Computed values

[r²SCAN] tantalum tetratelluride in #124 (remark: without dispersion, so weakly bound layers or chains may lie too far apart): a-axis lattice constant = 6.618 angstrom, cell length c = 6.925 angstrom; vs experimental value: a = 6.51, c = 6.81 Å (powder X-ray diffraction)